NbCl4F (P-1): theory against experiment

Volume
- calculated, r2SCAN+rVV10: 25.52 Å³/atom
- lab: 26.99 Å³/atom (diffraction)